Relaxed structures from a DFT study of Pb on As's site in As2Te3 (C2/m)

They can include metastable forms and reference structures, such as a clean host or a free molecule. Learned potentials proposed many of the starting structures, and made any amorphous part.

A periodic cell (As19PbTe30, charge -1), relaxed in r2SCAN+rVV10 with forces of up to 0.12 eV/Å left:
50
Lattice="-0.8559 0 9.9521 7.3066 -10.0542 0.0239 7.3066 10.0542 0.0239" pbc="T T T"
Te 5.369 -5.988 0.346
Te 5.37 5.994 0.346
Te 5.381 -1.994 0.398
Te 12.752 0.004 0.362
Te 5.381 2.003 0.397
As 10.148 -4.064 1.39
As 10.249 0.002 1.441
As 10.147 4.069 1.392
As 2.834 -1.952 1.494
As 2.832 1.956 1.492
Te 7.401 -7.929 2.656
Te 7.464 -3.929 2.696
Te 7.55 0.002 2.731
Te 7.465 3.932 2.694
Te 7.401 7.934 2.653
Te 3.638 0.004 3.326
Te 3.571 -4.003 3.406
Te 11.047 -2.028 3.365
Te 11.044 2.031 3.366
Te 3.575 4.007 3.404
As 8.355 -5.993 4.154
As 8.568 -1.994 4.208
As 8.566 1.996 4.208
As 8.35 5.997 4.153
Pb 0.974 0.002 4.677
As 5.335 -6.005 5.785
As 5.353 -1.994 5.78
As 12.534 0.004 5.82
As 5.358 2.002 5.78
As 5.336 6.014 5.783
Te 10.153 -4.035 6.567
Te 2.863 -2.027 6.554
Te 10.077 0.003 6.642
Te 2.867 2.035 6.554
Te 10.152 4.041 6.568
Te 6.288 -8.046 7.27
Te 6.354 -3.995 7.259
Te 6.341 0.002 7.276
Te 6.357 4.003 7.259
Te 6.288 8.05 7.269
As 3.583 -4.001 8.607
As 10.873 -2.043 8.579
As 3.559 0.004 8.575
As 10.872 2.05 8.58
As 3.586 4.006 8.606
Te 8.368 -6.027 9.576
Te 8.375 -2.005 9.641
Te 1.04 0.001 9.597
Te 8.373 2.006 9.642
Te 8.366 6.03 9.578

A periodic cell (As19PbTe30, charge +1), relaxed in r2SCAN+rVV10 with forces of up to 0.11 eV/Å left:
50
Lattice="-0.8559 0 9.9521 7.3066 -10.0542 0.0239 7.3066 10.0542 0.0239" pbc="T T T"
Te 12.786 0.002 0.323
Te 5.243 2.017 0.348
Te 5.363 -6.033 0.382
Te 5.241 -2.017 0.361
Te 5.36 6.037 0.371
As 2.718 -2.182 1.275
As 2.729 2.183 1.268
As 10.364 0.003 1.425
As 10.126 -3.986 1.451
As 10.126 3.988 1.456
Te 7.436 -3.91 2.811
Te 7.43 3.917 2.796
Te 7.715 -0.003 2.905
Te 7.223 -8.013 2.997
Te 7.227 8.018 2.987
Te 4.939 0 3.283
Te 3.525 -3.977 3.386
Te 11.07 -2.046 3.411
Te 11.058 2.046 3.418
Te 3.527 3.98 3.379
Pb 1.932 0.006 4.026
As 8.323 5.978 4.246
As 8.33 -5.977 4.252
As 8.619 -2.12 4.411
As 8.6 2.119 4.399
As 5.234 1.919 5.645
As 5.241 -1.934 5.659
As 5.319 -6.024 5.812
As 12.541 0.003 5.76
As 5.3 6.029 5.798
Te 2.714 -1.987 6.492
Te 2.711 1.98 6.489
Te 10.076 -4.04 6.59
Te 10.068 0.004 6.64
Te 10.091 4.046 6.588
Te 6.249 -0.002 7.197
Te 6.245 -8.068 7.273
Te 6.236 -4.03 7.345
Te 6.228 4.042 7.331
Te 6.235 8.069 7.261
As 3.412 -0.009 8.442
As 3.663 -4.105 8.619
As 10.831 -2.012 8.551
As 10.838 2.021 8.557
As 3.668 4.103 8.612
Te 0.951 -0.006 9.495
Te 8.321 -5.982 9.617
Te 8.32 5.981 9.617
Te 8.331 -1.991 9.662
Te 8.333 1.997 9.66

A periodic cell (As19PbTe30, atomic moments summing to 0.7 μB), relaxed in r2SCAN+rVV10 with forces of up to 0.12 eV/Å left:
50
Lattice="-0.8559 0 9.9521 7.3066 -10.0542 0.0239 7.3066 10.0542 0.0239" pbc="T T T"
Te 5.387 -6.009 0.375
Te 5.422 -1.991 0.371
Te 12.73 -0.001 0.387
Te 5.396 2.046 0.372
Te 5.372 6.036 0.37
As 10.116 -4.05 1.38
As 10.211 -0.007 1.441
As 10.141 4.042 1.398
As 2.872 -1.969 1.504
As 2.836 1.954 1.49
Te 7.447 -7.95 2.692
Te 7.449 -3.954 2.681
Te 7.527 -0.009 2.686
Te 7.468 3.931 2.701
Te 7.471 7.909 2.695
Te 3.705 -0.004 3.305
Te 3.598 -4.041 3.42
Te 10.986 -2.03 3.351
Te 11.011 2.001 3.363
Te 3.574 4.02 3.385
As 8.355 -5.994 4.168
As 8.507 -2.007 4.188
As 8.523 1.98 4.193
As 8.375 5.974 4.191
Pb 1.045 -0.002 4.708
As 5.308 -2.013 5.744
As 5.308 2.016 5.738
As 5.323 -6.032 5.776
As 5.318 6.045 5.767
As 12.586 0.01 5.851
Te 10.14 -3.995 6.572
Te 2.852 -2.035 6.626
Te 10.105 0.018 6.629
Te 2.836 2.073 6.599
Te 10.15 4.025 6.608
Te 6.335 -4.006 7.23
Te 6.301 0.017 7.213
Te 6.33 4.032 7.22
Te 6.311 -8.024 7.301
Te 6.302 8.041 7.305
As 3.631 -4.034 8.636
As 10.871 -2 8.582
As 3.588 0.007 8.597
As 10.883 2.025 8.595
As 3.605 4.04 8.622
Te 8.375 -6.051 9.589
Te 8.355 -1.988 9.613
Te 1.067 -0.03 9.614
Te 8.362 1.993 9.628
Te 8.397 6.028 9.61

A periodic cell (As19PbTe30, charge -1), relaxed in r2SCAN+rVV10:
50
Lattice="-0.8559 0 9.9521 7.3066 -10.0542 0.0239 7.3066 10.0542 0.0239" pbc="T T T"
Te 5.353 -6.079 0.359
Te 12.673 0.001 0.437
Te 5.355 6.082 0.362
Te 5.464 -2.19 0.52
Te 5.461 2.188 0.522
As 10.13 -4.02 1.437
As 2.874 -2.008 1.436
As 10.146 -0.001 1.378
As 2.869 2.004 1.435
As 10.127 4.018 1.436
Te 7.42 -0.001 2.697
Te 7.528 -8.018 2.84
Te 7.484 -4.061 2.771
Te 7.483 4.06 2.771
Te 7.527 8.018 2.837
Te 3.69 -4.086 3.372
Te 10.926 -1.992 3.36
Te 3.711 0 3.383
Te 10.926 1.99 3.358
Te 3.693 4.084 3.371
As 8.461 -1.987 4.2
As 8.461 1.984 4.199
As 8.557 -6.016 4.316
As 1.253 -0.002 4.285
As 8.554 6.014 4.316
As 5.226 -2.114 5.649
As 5.232 2.117 5.654
As 5.291 -6.054 5.78
As 12.629 -0.001 5.785
As 5.292 6.051 5.782
Te 2.743 -2.141 6.466
Te 10.123 0 6.513
Te 2.747 2.142 6.467
Te 10.124 -3.982 6.631
Te 10.124 3.98 6.63
Te 6.388 -0.005 6.947
Te 6.276 -4.036 7.236
Te 6.278 4.036 7.244
Te 6.312 -8.062 7.263
Te 6.313 8.059 7.263
Pb 3.689 -0.002 8.549
As 3.585 -4.066 8.614
As 10.855 -2.009 8.585
As 10.856 2.005 8.584
As 3.587 4.063 8.619
Te 8.354 -6.05 9.631
Te 8.33 -2.008 9.585
Te 8.33 2.006 9.585
Te 8.353 6.049 9.63
Te 0.893 -0.001 9.807

A periodic cell (As19PbTe30, charge +1), relaxed in r2SCAN+rVV10 with forces of up to 0.11 eV/Å left:
50
Lattice="-0.8559 0 9.9521 7.3066 -10.0542 0.0239 7.3066 10.0542 0.0239" pbc="T T T"
Te 5.393 -6.081 0.354
Te 12.673 0.006 0.406
Te 5.391 6.083 0.353
Te 5.46 -2.168 0.497
Te 5.454 2.172 0.501
As 10.14 -3.989 1.402
As 2.841 -2.057 1.442
As 10.148 -0.001 1.376
As 2.838 2.051 1.438
As 10.143 3.987 1.403
Te 7.402 0.002 2.636
Te 7.45 -4.068 2.71
Te 7.455 4.065 2.713
Te 7.524 -8.032 2.761
Te 7.528 8.03 2.759
Te 3.652 -4.06 3.368
Te 10.876 -2.037 3.396
Te 3.656 -0.003 3.376
Te 10.881 2.028 3.394
Te 3.65 4.059 3.364
As 8.383 -2.005 4.157
As 1.207 -0.001 4.236
As 8.388 2.002 4.161
As 8.487 -6.032 4.269
As 8.488 6.031 4.273
As 5.251 -2.083 5.622
As 5.249 2.088 5.622
As 5.374 -6.045 5.771
As 12.68 -0.001 5.795
As 5.376 6.046 5.773
Te 2.78 -2.103 6.521
Te 10.19 -0.003 6.549
Te 2.779 2.11 6.518
Te 10.182 -4.025 6.612
Te 10.183 4.027 6.609
Te 6.324 0.003 6.962
Te 6.332 -4.001 7.218
Te 6.331 4.002 7.221
Te 6.351 -8.057 7.278
Te 6.352 8.055 7.281
As 3.618 -4.107 8.583
As 10.902 -1.984 8.571
Pb 3.558 0.002 8.631
As 10.901 1.988 8.565
As 3.615 4.109 8.582
Te 8.364 -6.021 9.602
Te 8.364 -1.987 9.574
Te 8.363 1.983 9.577
Te 8.365 6.014 9.603
Te 0.807 -0.004 9.81

A periodic cell (As19PbTe30, charge +1), relaxed in r2SCAN+rVV10 with forces of up to 0.14 eV/Å left:
50
Lattice="-0.8559 0 9.9521 7.3066 -10.0542 0.0239 7.3066 10.0542 0.0239" pbc="T T T"
Te 12.789 0.017 0.332
Te 5.363 -5.997 0.385
Te 5.25 -1.998 0.361
Te 5.219 2.027 0.368
Te 5.344 6.056 0.388
As 2.725 -2.171 1.287
As 2.709 2.202 1.271
As 10.371 0.056 1.441
As 10.125 4.023 1.447
As 10.116 -3.953 1.467
Te 7.434 -3.871 2.842
Te 7.395 3.956 2.758
Te 7.713 0.012 2.9
Te 7.173 -7.986 3.033
Te 7.242 8.036 2.982
Te 4.943 0.015 3.305
Te 3.517 -3.966 3.401
Te 11.076 -2.027 3.408
Te 11.02 2.068 3.442
Te 3.503 3.994 3.391
Pb 1.929 0.07 4.023
As 8.311 5.988 4.243
As 8.314 -5.949 4.268
As 8.641 -2.097 4.445
As 8.539 2.149 4.361
As 5.264 -1.906 5.667
As 5.226 1.946 5.659
As 5.371 -6.002 5.834
As 12.549 0.025 5.776
As 5.283 6.045 5.795
Te 2.741 -1.973 6.493
Te 2.695 1.984 6.495
Te 10.061 -4.024 6.602
Te 10.14 4.058 6.589
Te 10.075 0.031 6.65
Te 6.251 0.031 7.213
Te 6.272 -8.06 7.302
Te 6.217 4.066 7.335
Te 6.226 8.077 7.267
Te 6.269 -3.995 7.368
As 3.41 -0.009 8.447
As 3.675 -4.067 8.597
As 10.802 -1.976 8.553
As 10.864 2.055 8.575
As 3.655 4.122 8.637
Te 0.949 -0.006 9.499
Te 8.308 -5.959 9.623
Te 8.331 6.002 9.616
Te 8.311 -1.959 9.669
Te 8.349 2.026 9.658

A periodic cell (As19PbTe30, charge +1), relaxed in r2SCAN+rVV10 with forces of up to 0.15 eV/Å left:
50
Lattice="-0.8559 0 9.9521 7.3066 -10.0542 0.0239 7.3066 10.0542 0.0239" pbc="T T T"
Te 5.254 -2.008 0.35
Te 12.782 0.005 0.332
Te 5.356 -6.007 0.377
Te 5.233 2.022 0.36
Te 5.352 6.055 0.377
As 2.712 2.152 1.233
As 2.739 -2.179 1.304
As 10.356 0.023 1.417
As 10.128 -3.988 1.477
As 10.126 3.999 1.46
Te 7.445 -3.869 2.844
Te 7.405 3.962 2.788
Te 7.717 0.006 2.907
Te 7.166 -7.978 3.007
Te 7.262 8.044 2.992
Te 4.949 0.005 3.288
Te 3.543 -3.966 3.393
Te 11.102 -2.036 3.4
Te 11.025 2.05 3.445
Te 3.507 3.993 3.39
Pb 1.919 0.114 4.011
As 8.316 -5.956 4.26
As 8.337 5.997 4.253
As 8.672 -2.099 4.449
As 8.551 2.137 4.377
As 5.23 1.9 5.626
As 5.26 -1.962 5.673
As 5.312 -6.021 5.826
As 12.532 0.02 5.759
As 5.278 6.039 5.779
Te 2.745 -1.99 6.511
Te 2.702 1.966 6.472
Te 10.052 -4.03 6.604
Te 10.058 0.024 6.643
Te 10.089 4.041 6.604
Te 6.246 0.005 7.196
Te 6.223 8.072 7.249
Te 6.246 -8.061 7.283
Te 6.22 4.064 7.323
Te 6.236 -4.03 7.363
As 3.428 -0.037 8.44
As 10.791 -1.985 8.531
As 3.633 -4.079 8.587
As 10.864 2.041 8.597
As 3.68 4.112 8.639
Te 0.962 -0.011 9.493
Te 8.313 -5.974 9.622
Te 8.315 6 9.643
Te 8.312 -1.976 9.667
Te 8.337 2.024 9.668

A periodic cell (As39PbTe60, charge -1), relaxed in r2SCAN+rVV10:
100
Lattice="-14.6132 0 -0.0479 -6.4507 10.0542 -9.9761 -6.4507 -10.0542 -9.9761" pbc="T T T"
Te -14.772 0.001 -19.621
As -17.325 0.009 -18.528
Te -12.724 -2.202 -17.222
Te -12.727 2.215 -17.208
Te -19.904 0.011 -17.092
Te -23.766 -0.006 -16.654
Te -16.393 -2.019 -16.613
Te -16.393 2.019 -16.615
As -11.652 -4.063 -15.643
As -18.831 -2 -15.581
As -18.828 2.026 -15.577
As -11.655 4.084 -15.643
Pb -11.866 0.01 -15.234
As -15.101 -4.061 -14.376
As -22.401 -2.029 -14.393
As -15.156 -0.023 -14.357
As -22.411 2.011 -14.4
As -15.101 4.027 -14.373
Te -17.539 -4.032 -13.367
Te -17.544 4.027 -13.369
Te -10.206 -6.036 -13.306
Te -10.203 -2.056 -13.29
Te -17.586 -0.004 -13.346
Te -10.205 2.056 -13.291
Te -10.211 6.039 -13.309
Te -14.006 -6.061 -12.869
Te -21.308 -4.03 -12.869
Te -21.329 -0.006 -12.899
Te -14.048 2.01 -12.855
Te -21.306 4.015 -12.883
Te -14.018 6.038 -12.859
Te -14.051 -2.035 -12.849
As -9.303 -8.058 -11.371
As -16.646 -6.088 -11.393
As -9.293 -4.066 -11.365
As -16.648 -2.046 -11.413
As -9.32 -0.014 -11.413
As -16.653 2.02 -11.416
As -9.288 4.049 -11.365
As -16.654 6.063 -11.4
As -9.307 8.032 -11.379
Te -19.167 -6.012 -10.361
Te -19.179 6.005 -10.364
Te -11.843 -8.048 -10.295
Te -11.85 -4.023 -10.319
Te -19.171 -2 -10.322
Te -11.856 0.002 -10.332
Te -19.174 1.994 -10.33
Te -11.848 4.028 -10.319
Te -11.847 8.051 -10.301
Te -15.684 -8.043 -9.651
Te -8.34 -6.009 -9.657
Te -15.672 -4.029 -9.68
Te -8.35 -1.999 -9.653
Te -15.671 0.001 -9.697
Te -8.352 2.004 -9.656
Te -15.674 4.026 -9.692
Te -8.344 6.011 -9.656
Te -15.681 8.032 -9.66
As -10.887 -6.011 -8.576
As -18.213 -4.023 -8.627
As -10.887 -1.994 -8.591
As -18.183 0.014 -8.596
As -10.887 2.019 -8.59
As -18.21 4.054 -8.635
As -10.891 6.036 -8.583
As -18.259 -8.069 -8.507
As -18.26 8.093 -8.509
Te -13.481 -6.027 -7.118
Te -6.199 -3.925 -7.127
Te -13.506 -2.005 -7.138
Te -6.195 0.011 -7.094
Te -13.508 2.029 -7.14
Te -6.202 3.95 -7.128
Te -13.484 6.044 -7.12
Te -17.329 -6.027 -6.662
Te -17.266 -2.011 -6.658
Te -17.267 2.01 -6.658
Te -17.331 6.023 -6.67
Te -9.975 -4.008 -6.643
Te -9.995 0.001 -6.64
Te -9.977 4.011 -6.644
As -12.408 -4 -5.612
As -5.101 -1.975 -5.596
As -12.439 0.015 -5.64
As -5.101 2.003 -5.598
As -12.411 4.027 -5.612
As -15.944 -4.026 -4.409
As -8.657 -2.011 -4.369
As -15.95 -0.011 -4.431
As -8.661 1.986 -4.372
As -15.937 4.005 -4.401
Te -11.107 -2.005 -3.367
Te -11.107 2.009 -3.363
Te -3.757 0.002 -3.318
Te -14.859 -2.019 -2.912
Te -7.574 -0.009 -2.865
Te -14.855 1.998 -2.911
As -10.202 -0.015 -1.355
Te -12.748 0.001 -0.319

A periodic cell (As39PbTe60, charge +1), relaxed in r2SCAN+rVV10:
100
Lattice="-14.6132 0 -0.0479 -6.4507 10.0542 -9.9761 -6.4507 -10.0542 -9.9761" pbc="T T T"
Te -14.744 0.012 -19.638
As -17.308 0.009 -18.579
Te -12.702 -2.174 -17.273
Te -12.7 2.231 -17.258
Te -19.889 0.015 -17.148
Te -16.385 -2.013 -16.656
Te -23.721 -0.008 -16.704
Te -16.381 2.002 -16.646
As -11.622 -4.034 -15.694
As -11.622 4.077 -15.662
As -18.829 -1.988 -15.636
As -18.817 2.021 -15.62
Pb -11.823 0.021 -15.287
As -15.038 -4.045 -14.36
As -22.338 -2.02 -14.375
As -22.333 1.984 -14.368
As -15.043 3.996 -14.37
As -15.089 -0.035 -14.328
Te -17.481 -4.021 -13.368
Te -17.489 3.998 -13.379
Te -10.175 -6.008 -13.328
Te -10.15 -2.03 -13.291
Te -17.525 -0.016 -13.337
Te -10.135 2.037 -13.278
Te -10.156 6.019 -13.317
Te -13.961 -6.06 -12.866
Te -21.267 -4.031 -12.854
Te -21.261 -0.025 -12.863
Te -21.254 3.989 -12.857
Te -13.973 6.016 -12.872
Te -13.982 -2.04 -12.821
Te -13.982 1.984 -12.841
As -9.267 -8.046 -11.391
As -16.583 -6.071 -11.404
As -16.594 -2.039 -11.394
As -16.6 1.999 -11.4
As -16.599 6.047 -11.42
As -9.265 8.033 -11.396
As -9.258 -4.047 -11.348
As -9.257 -0.012 -11.347
As -9.254 4.036 -11.347
Te -19.132 -6.018 -10.388
Te -19.138 6.006 -10.394
Te -11.82 -8.04 -10.341
Te -11.827 -4.014 -10.331
Te -19.131 -2.009 -10.332
Te -11.814 -0.005 -10.32
Te -19.132 1.986 -10.343
Te -11.822 4.013 -10.34
Te -11.818 8.048 -10.347
Te -15.64 -8.047 -9.671
Te -8.306 -6.013 -9.656
Te -15.624 -4.037 -9.666
Te -15.616 -0.006 -9.671
Te -15.631 4.031 -9.692
Te -15.648 8.031 -9.693
Te -8.304 -2.014 -9.618
Te -8.309 2.012 -9.62
Te -8.313 6.021 -9.647
As -18.178 4.058 -8.661
As -18.219 -8.071 -8.569
As -10.873 -6.026 -8.608
As -18.172 -4.038 -8.635
As -10.864 -2.007 -8.581
As -18.149 0.005 -8.597
As -10.868 2.03 -8.587
As -10.873 6.047 -8.618
As -18.226 8.098 -8.578
Te -13.481 2.034 -7.165
Te -13.477 6.06 -7.167
Te -13.46 -6.029 -7.144
Te -6.169 -3.929 -7.132
Te -13.47 -2.004 -7.145
Te -6.154 0.02 -7.096
Te -6.179 3.97 -7.148
Te -17.299 -6.05 -6.674
Te -17.24 -2.026 -6.66
Te -17.239 2.013 -6.662
Te -9.964 4.027 -6.655
Te -17.302 6.044 -6.703
Te -9.95 -4.034 -6.642
Te -9.966 -0.001 -6.642
As -12.409 4.047 -5.651
As -12.384 -4.013 -5.622
As -5.07 -1.976 -5.597
As -12.412 0.02 -5.644
As -5.071 2.026 -5.609
As -15.881 -4.054 -4.397
As -8.611 -2.029 -4.397
As -15.905 -0.016 -4.436
As -8.609 1.992 -4.394
As -15.898 4.021 -4.409
Te -11.055 -2.013 -3.387
Te -11.048 2.024 -3.382
Te -3.716 0.001 -3.338
Te -14.814 -2.033 -2.912
Te -7.527 -0.018 -2.896
Te -14.822 2.006 -2.924
As -10.142 -0.007 -1.401
Te -12.704 0.008 -0.381

A periodic cell (As19PbTe30, charge +1), relaxed in HSE06:
50
Lattice="-0.8559 0 9.9521 7.3066 -10.0542 0.0239 7.3066 10.0542 0.0239" pbc="T T T"
Te 5.225 -2.029 0.331
Te 12.763 0 0.305
Te 5.228 2.035 0.324
Te 5.346 -6.036 0.357
Te 5.343 6.041 0.35
As 2.737 -2.181 1.278
As 2.745 2.184 1.275
As 10.372 0.003 1.416
As 10.14 -3.986 1.45
As 10.142 3.987 1.455
Te 7.477 -3.906 2.819
Te 7.471 3.909 2.805
Te 7.71 -0.001 2.916
Te 7.233 -7.989 3.003
Te 7.238 7.992 2.992
Te 4.962 0.003 3.285
Te 3.511 -3.966 3.381
Te 11.067 -2.042 3.399
Te 11.058 2.044 3.403
Te 3.518 3.968 3.376
Pb 1.924 0.006 3.962
As 8.34 5.973 4.246
As 8.35 -5.974 4.252
As 8.639 -2.114 4.403
As 8.623 2.113 4.391
As 5.236 -1.95 5.69
As 5.232 1.933 5.676
As 5.293 -6.04 5.819
As 12.51 0.005 5.779
As 5.279 6.045 5.807
Te 2.726 -1.976 6.492
Te 2.724 1.968 6.484
Te 10.086 -4.031 6.593
Te 10.099 4.034 6.595
Te 10.06 0.006 6.656
Te 6.218 -0.003 7.2
Te 6.219 -8.075 7.271
Te 6.202 -4.042 7.341
Te 6.196 4.05 7.327
Te 6.211 8.078 7.262
As 3.389 -0.008 8.437
As 10.821 -2.014 8.549
As 3.651 -4.105 8.621
As 10.829 2.022 8.554
As 3.657 4.104 8.614
Te 0.965 -0.003 9.506
Te 8.339 -5.98 9.637
Te 8.338 5.977 9.638
Te 8.359 -1.997 9.68
Te 8.363 2.002 9.679

A periodic cell (As19PbTe30, charge -1), relaxed in HSE06:
50
Lattice="-0.8559 0 9.9521 7.3066 -10.0542 0.0239 7.3066 10.0542 0.0239" pbc="T T T"
Te 5.344 -5.995 0.325
Te 12.735 0.003 0.332
Te 5.344 6.002 0.324
Te 5.346 -2.003 0.384
Te 5.345 2.01 0.383
As 10.143 -4.057 1.371
As 10.271 0.002 1.44
As 10.142 4.062 1.373
As 2.828 -1.938 1.513
As 2.826 1.943 1.511
Te 7.43 -7.9 2.673
Te 7.487 -3.915 2.684
Te 7.579 0.002 2.721
Te 7.486 3.921 2.683
Te 7.428 7.906 2.672
Te 11.034 -2.026 3.346
Te 3.652 0.003 3.306
Te 11.033 2.029 3.348
Te 3.568 -4.016 3.373
Te 3.571 4.019 3.372
As 8.379 -5.968 4.141
As 8.376 5.973 4.141
As 8.576 -1.992 4.19
As 8.574 1.996 4.19
Pb 0.981 0.002 4.646
As 5.329 -6.009 5.799
As 5.349 -2.005 5.816
As 12.525 0.004 5.839
As 5.351 2.012 5.815
As 5.329 6.016 5.798
Te 10.167 -4.031 6.573
Te 2.872 -2.016 6.57
Te 10.063 0.003 6.638
Te 2.874 2.023 6.57
Te 10.166 4.037 6.575
Te 6.279 -8.039 7.267
Te 6.337 -4.01 7.283
Te 6.322 0.003 7.296
Te 6.339 4.016 7.282
Te 6.278 8.046 7.266
As 3.576 -4.007 8.627
As 10.857 -2.035 8.571
As 3.547 0.002 8.599
As 10.857 2.041 8.572
As 3.577 4.012 8.625
Te 8.384 -6.018 9.59
Te 8.394 -1.988 9.64
Te 1.053 0.002 9.614
Te 8.394 1.992 9.64
Te 8.382 6.022 9.594

A periodic cell (As19PbTe30, charge +1), relaxed in DD-RSH-CAM:
50
Lattice="-0.8559 0 9.9521 7.3066 -10.0542 0.0239 7.3066 10.0542 0.0239" pbc="T T T"
Te 5.221 -2.017 0.347
Te 12.777 0.001 0.305
Te 5.227 2.025 0.343
Te 5.348 -6.046 0.37
Te 5.346 6.047 0.367
As 2.713 -2.175 1.285
As 2.72 2.178 1.28
As 10.367 0.002 1.434
As 10.125 -3.991 1.456
As 10.127 3.995 1.461
Te 7.473 -3.899 2.814
Te 7.467 3.902 2.8
Te 7.726 -0.001 2.917
Te 7.22 -8.002 2.982
Te 7.228 8.005 2.971
Te 4.942 0.002 3.281
Te 3.512 -3.966 3.387
Te 11.082 -2.054 3.407
Te 11.07 2.056 3.41
Te 3.522 3.967 3.382
Pb 1.934 0.006 4.003
As 8.336 -5.98 4.254
As 8.325 5.977 4.251
As 8.644 -2.113 4.418
As 8.627 2.112 4.405
As 5.238 -1.944 5.665
As 5.233 1.928 5.653
As 5.307 -6.035 5.812
As 12.508 0.005 5.763
As 5.291 6.04 5.8
Te 2.718 -1.99 6.496
Te 2.715 1.981 6.489
Te 10.082 -4.045 6.586
Te 10.051 0.007 6.645
Te 10.096 4.047 6.586
Te 6.206 -0.003 7.204
Te 6.226 -8.077 7.277
Te 6.222 -4.034 7.344
Te 6.215 4.044 7.328
Te 6.217 8.08 7.266
As 3.412 -0.005 8.444
As 10.835 -2.015 8.539
As 10.843 2.022 8.544
As 3.663 -4.106 8.614
As 3.668 4.103 8.605
Te 0.965 -0.005 9.501
Te 8.332 -5.976 9.618
Te 8.331 5.973 9.62
Te 8.353 -1.992 9.674
Te 8.36 1.999 9.675

A periodic cell (As19PbTe30, charge -1), relaxed in DD-RSH-CAM:
50
Lattice="-0.8559 0 9.9521 7.3066 -10.0542 0.0239 7.3066 10.0542 0.0239" pbc="T T T"
Te 5.358 -5.995 0.334
Te 12.746 0.003 0.34
Te 5.358 6.002 0.334
Te 5.363 -2.002 0.393
Te 5.362 2.009 0.392
As 10.135 -4.055 1.379
As 10.253 0.002 1.44
As 10.134 4.059 1.382
As 2.821 -1.943 1.506
As 2.819 1.948 1.504
Te 7.42 -7.919 2.661
Te 7.479 -3.917 2.682
Te 7.574 0.002 2.724
Te 7.479 3.922 2.681
Te 7.419 7.925 2.659
Te 3.662 0.003 3.321
Te 3.571 -4.014 3.385
Te 11.045 -2.028 3.352
Te 11.043 2.031 3.353
Te 3.574 4.017 3.383
As 8.366 -5.978 4.147
As 8.363 5.984 4.147
As 8.576 -1.994 4.208
As 8.574 1.997 4.207
Pb 0.971 0.002 4.662
As 5.331 -6.008 5.786
As 5.36 -2.004 5.799
As 12.519 0.004 5.827
As 5.363 2.011 5.798
As 5.332 6.016 5.785
Te 10.156 -4.035 6.569
Te 2.873 -2.02 6.566
Te 10.045 0.003 6.633
Te 2.874 2.026 6.565
Te 10.155 4.041 6.571
Te 6.279 -8.039 7.274
Te 6.343 -4.011 7.285
Te 6.328 0.003 7.302
Te 6.345 4.017 7.284
Te 6.278 8.045 7.274
As 3.59 -4.006 8.617
As 10.869 -2.036 8.57
As 3.562 0.003 8.591
As 10.869 2.042 8.571
As 3.592 4.012 8.616
Te 8.377 -6.027 9.583
Te 8.379 -1.989 9.635
Te 1.042 0.002 9.602
Te 8.379 1.993 9.634
Te 8.375 6.031 9.587
